SevenNet-l3i5 (machine-learned potential) predicts that V2CrN3 (Immm) has a volume per atom of 8.8 Å³/atom. r2SCAN meta-GGA predicts that H₄NF Ih (+1% biaxial strain parallel to (0001), zero out-of-plane strain) has a calculated VBM–CBM gap of 6.50 eV. r2SCAN meta-GGA predicts that AlInO₃ (R3̄c) has a volume per atom of 9.9 Å³/atom. WC gives SnAuLu (P6₃mc) (under 6 GPa pressure) a total DOS at the Fermi energy of 0.148 states/eV per atom. SevenNet-l3i5 (machine-learned potential) predicts that PbSi₂CGe₂ (Imm2) has a bulk modulus of 63 GPa. MACE-MPA-0 (machine-learned potential) gives NiCoRu₂Si₈ (R3m) an E_form of -0.36 eV/atom. GGA-PBEsol gives Re₈Ti₃Zr (P3m1) a density of states within about 0.4 eV of the Fermi energy of 1.062 states/eV per atom. SevenNet-l3i5 (machine-learned potential) predicts that Al₂In₄N₃Sb₃ (Cm) has a volume per atom of 21.7 Å³/atom. GGA-PBE gives rock-salt yttrium monoselenide (Fm3̄m) a volume per atom of 24.0 Å³/atom. In the lab, YSe (Fm-3m) shows a volume of 23.19 Å³/atom (diffraction). PET-MAD-S 1.6 (machine-learned potential) predicts that Zr₃Si₃N₈ (R3̄m) has a bulk modulus of 246 GPa. GGA-PBEsol gives Zn₂Mg₃O₅ (R3̄m) a lowest zone-centre optic mode frequency (negative when imaginary) of 98.86 cm-1. r2SCAN meta-GGA predicts that Ti₃SiSe₈ (C2/m) (remark: doubtful: it includes the strain energy of another functional's geometry) has an E_form of -0.88 eV/atom. PBE+U gives Ba2CoGa3O8 (P21) a magnetic moment of 0.00 Bohr magnetons per atom. PET-OMAD-S (machine-learned potential) predicts that InB₃N₂P₂ (Cm) (remark: doubtful: it includes the strain energy of another functional's geometry) has an E_form of -0.14 eV/atom. GGA-PBEsol predicts that GaInAs₂ (R3̄m) (lattice fixed to that of InGaSb₂) has a density of states within about 0.2 eV of the Fermi energy of 0.704 states/eV per atom and an average electron speed at the Fermi level of 6.558 10⁵ m/s. MACE-MPA-0 (machine-learned potential) gives TiNiAl2 (I4/mmm) (+4.5% uniaxial strain along [001], other dimensions held) a lowest zone-centre optic mode frequency (negative when imaginary) of 121.3 cm-1. GGA-PBE gives Cd2SiO4 (I4/mmm) an E_form of -1.55 eV/atom. PBE0@PBE gives beta-tellurium trioxide a calculated VBM–CBM gap of 3.10 eV. In the lab, TeO3 (R-3c) shows a band gap of 3.25 eV (VF3-type rhombohedral (phase I, beta-TeO3), powder). GGA-PBE predicts that Ga3AlP4 (R3m) has a volume per atom of 21.2 Å³/atom. r2SCAN meta-GGA predicts that Sn₄Ag₂HfCa (P4/mmm) (remark: doubtful: it includes the strain energy of another functional's geometry) has an E_form of -0.20 eV/atom. DFT-LDA predicts that monoclinic copper germanium sulfide has an E_form of -0.45 eV/atom. In the lab, it shows a formation enthalpy of -226 kJ/mol (298 K, EMF). revPBE predicts that LuAlLa₂O₆ (P3m1) (remark: doubtful: it includes the strain energy of another functional's geometry) has an E_form of -2.94 eV/atom. DFT-LDA predicts that Sn₂NiCoCu₄ (Amm2) (ε_[001] = -1.2%, uniaxial) has a calculated VBM–CBM gap of 0.00 eV. GFN1-xTB (tight binding) gives B₅P₃As₂ (R3m) a bulk modulus of 161 GPa. GGA-PBEsol predicts that InSc₃YN₅ (Cm) has a hole effective mass mh* harmonically averaged over directions of 0.535 m_0. EAM (force field) predicts that PdCoFe₂ (P4/mmm) (biaxially strained by -4.5% in the (001) plane) (remark: without LO-TO splitting) has a highest Γ-point phonon frequency of 289 cm-1. GFN1-xTB (tight binding) gives Ti₆HfN₇ (C2/m) (ε_[001] = -2.4%, uniaxial) an E(ε) − E(0) of 4.490 meV atom⁻¹ and a tension-positive uniaxial stress of -6.755 GPa. GGA-PBE gives SnGeSi₄O₁₂ (C2) (biaxially strained by +2% in the (001) plane) a calculated VBM–CBM gap of 3.61 eV. GGA-PBEsol gives InScSi₂O₇ (C2/c) (remark: doubtful) a hole effective mass mh* harmonically averaged over directions of 2.641 m_0. PET-OMAD-S (machine-learned potential) predicts that VWCN (R3m) has a G_VRH of 146.2 GPa, a Young's modulus (Voigt–Reuss–Hill average) of 379.1 GPa, a second-order elastic constant C11 of 491.1 GPa, a second-order elastic constant C12 of 225.9 GPa, a second-order elastic constant C13 of 213.9 GPa and a second-order elastic constant C33 of 503.1 GPa. revPBE predicts that SnHfSr₂O₆ (P4/mmm) (under 5 GPa pressure) (remark: doubtful) has a hole effective mass mh* harmonically averaged over directions of 1.311 m_0. DFT-LDA gives GeSi5 (C2/m) (-1.5% uniaxial strain along [010]) a maximum distance from Ge to its first-shell neighbors of 2.390 Å and an average strain perpendicular to the loading direction of 0.295 %.